Computed values

Na$_{2}$Te (P6$_{3}$/mmc) / r2SCAN meta-GGA / average volume per atom: 27.7 Å³/atom [observed: Na2Te (Fm-3m): volume 32.60 Å³/atom (diffraction)]